[GGA-PBEsol] MgCdZnS3 (Imm2): softest optical mode frequency at q = 0 (negative if unstable) = 58.44 1/cm, average high-frequency dielectric constant = 5.421, average lattice thermal conductivity at room temperature = 9.833 W m⁻¹ K⁻¹, average lattice thermal conductivity of the isotopically pure crystal at room temperature = 10.17 W m⁻¹ K⁻¹, directionally averaged long-wavelength refractive index = 2.328
[GGA-PBEsol] In2Al2GaP4As (Imm2) (remark: doubtful): average high-frequency dielectric constant = 10.31, directionally averaged long-wavelength refractive index = 3.211
[N12] SnPb4Se4Te (R3m) (remark: doubtful: the gap is so narrow that the bands may be inverted): CBM effective mass = 0.12 m₀
[rVV10] solid hydrogen peroxide (HO) (P41212), at 4 GPa: atomic volume = 6.8 Å3/atom [experiment: HO (P41212) at ambient pressure: volume = 8.24 Å³/atom (diffraction)]
[evGW0@r²SCAN] Cd8S6TeSe (Pm): computed band-gap energy = 1.96 eV
[GGA-PBEsol] La4Pt3O8 (I4/mmm): heat of formation = -2.22 eV/atom
[HSE] VPt (P21/m), on the lattice of VNi: density of electronic states g(E) within roughly 0.2 eV on either side of the Fermi level = 0.602 states/eV per atom, ⟨vF⟩ = 5.087 10⁵ m/s
[MACE-MPA-0 (machine-learned potential)] Ru3Ni2Al5 (P2/m): G_Hill = 105.5 GPa, Hill-averaged Young's modulus = 265.7 GPa, VRH Poisson's ratio = 0.259, longitudinal sound speed in the polycrystalline material = 6.772 km/s, transverse acoustic velocity vT in polycrystalline form = 3.863 km/s, θD from elastic constants = 543.0 K
[DFT-LDA] AgInSe2 (R-3m), -0.75% [1-100] uniaxial strain: computed band-gap energy = 0.00 eV [experiment: unstrained AgInSe2 (I-42d): band gap = 1.18 eV]
[N12] In6NP2As3 (P3m1), under biaxial strain of -1% in the (0001) plane: E_strain = 2.258 meV/atom, mean in-plane stress (negative in compression) = -1.356 GPa
[GGA-PBEsol] In6P5Sb (P3m1): softest optical mode frequency at q = 0 (negative if unstable) = 25.94 1/cm, average lattice thermal conductivity at room temperature = 10.99 W m⁻¹ K⁻¹, phonon thermal conductivity perpendicular to the c-axis at room temperature = 13.45 W m⁻¹ K⁻¹, average lattice thermal conductivity of the isotopically pure crystal at room temperature = 11.04 W m⁻¹ K⁻¹
[GGA-PBEsol] AuGaSe2 (P42/m), +1% biaxial strain in the (110) plane: softest optical mode frequency at q = 0 (negative if unstable) = 41.48 1/cm
[HSE] SrZnSn3 (I4mm): density of electronic states g(E) within roughly 0.2 eV on either side of the Fermi level = 0.315 states/eV per atom
[evGW@r²SCAN] AgHfVO5 (C2/c): computed band-gap energy = 5.06 eV
[MACE-MPA-0 (machine-learned potential)] LiFeF6 (P312) (remark: without LO-TO splitting): highest Γ-point phonon frequency = 492 1/cm
[HSE] Fr4SeS5 (Cm): computed band-gap energy = 2.25 eV
[r²SCAN+rVV10] MgTa2O6 (Imm2) (remark: doubtful: it includes the strain energy of another functional's geometry): heat of formation = -3.13 eV/atom
[r²SCAN] Sn3SiO8 (C2): maximum zone-centre vibrational frequency of the computational cell = 985.5 1/cm, energy relative to the composition-weighted average of SnO2 and SiO2 in their I-4 forms = 7.482 meV/atom
[HSE] half-Heusler ZrIrAs (F-43m): atomic volume = 18.9 Å3/atom
[r²SCAN+SOC] WMo2STe3Se2 (Cm), -1.5% biaxial strain in the (001) plane: computed minimum vertical band gap = 1.340 eV
[GW (G0W0@HSE06)] CsRbAgSb (Ama2), under biaxial strain of -1.5% in the (001) plane: computed minimum vertical band gap = 2.248 eV
[vdW-DF] CdIn2PbCl6 (R3): CBM effective mass = 0.48 m₀
[r²SCAN+rVV10] Sn2O3 (R-3): cell parameter a = 5.314 Å, c-axis length = 20.60 Å, ρ = 5.644 g/cm3, ⟨dNN⟩ = 2.079 Å, average distance from Sn to its 3 nearest neighbors = 2.103 Å
[HSE12] CrCu2Pd (P4/mmm): net magnetization = 1.15 μB per atom
[r²SCAN] LiLuTe2 (R-3m): CBM effective mass = 0.39 m₀
[r²SCAN] Sc2NiGa (P4/mmm): density of electronic states g(E) within roughly 0.2 eV on either side of the Fermi level = 0.579 states/eV per atom, ⟨vF⟩ = 4.094 10⁵ m/s, polarization-averaged intraband plasma energy = 4.170 eV, basal-plane Drude plasma energy ħω_p = 4.519 eV, direction-averaged ρλ = 13.62 10⁻¹⁶ Ω m², ρ0λ within the basal plane = 11.85 10⁻¹⁶ Ω m²
[r²SCAN] MgCd2HgSe4 (I-42m): heat of formation = -0.81 eV/atom
[AM05] Al8P7As (F-43m): computed band-gap energy = 1.36 eV
[PET-OMat-S (machine-learned potential)] Nb2TaMo3 (P4mm) (remark: without LO-TO splitting): highest Γ-point phonon frequency = 247 1/cm
[GGA-PBEsol] Cd2Zn4SeS5 (P1), +2% [001] uniaxial strain: E_strain = 2.016 meV/atom, uniaxial stress (tension positive) = 1.530 GPa
[HSE03] Hf3Si2 (P4/mbm), (110) in-plane biaxial strain of -3%, no out-of-plane cell relaxation: computed band-gap energy = 0.00 eV
[r²SCAN] ScAl4N5 (I4/m): CBM effective mass = 0.49 m₀